First-principles data

BiSbOSe2 in Cmc21 (on the lattice of BiSbOS2) was studied in r²SCAN, where its effective mass of electrons equals 0.30 m0.
ZrTi5Ga2O2 in Amm2 was studied in r²SCAN, where its average DOS within approximately ±0.2 eV of the Fermi level equals 0.603 states/eV per atom.
Sc₄Y₃Te in Cmmm was studied in DFT-LDA, where its average DOS within approximately ±0.2 eV of the Fermi level equals 1.757 states/eV per atom.
Within GGA-PBEsol, LaTlSe2 in R-3m is found to have a lowest zone-center optical phonon frequency (negative if imaginary) of 43.79 1/cm, a relative permittivity εr (electronic contribution, averaged over directions) of 8.148 and an orientationally averaged refractive index in the long-wavelength limit of 2.854.
Within MACE-MPA-0+D3(BJ) (machine-learned potential), InGaSe₂ in P3m1 is found to have an arithmetic mean of the Voigt and Reuss shear moduli of 18.28 GPa, an aggregate Young's modulus Y (VRH) of 45.83 GPa, a single-crystal elastic constant C11 of 76.31 GPa, a single-crystal elastic constant C12 of 26.90 GPa, a single-crystal elastic constant C13 of 10.24 GPa and a single-crystal elastic constant C33 of 45.79 GPa.
Within GGA-PBEsol, YTaO₄ in P4̄m2 (under 7.5 GPa pressure) is found to have a volume per atom of 10.8 Å³ per atom. When YTaO4 (P2/c) at ambient pressure is measured, the volume is 12.25 Å³/atom (diffraction).
VIr₄Si₅ in P3m1 was studied in GGA-PBEsol, where its formation energy equals -0.52 eV per atom.
Within r²SCAN, In₅N₂Sb₃ in Imm2 (under 3 GPa pressure) is found to have an average DOS within approximately ±0.2 eV of the Fermi level of 0.242 states/eV per atom.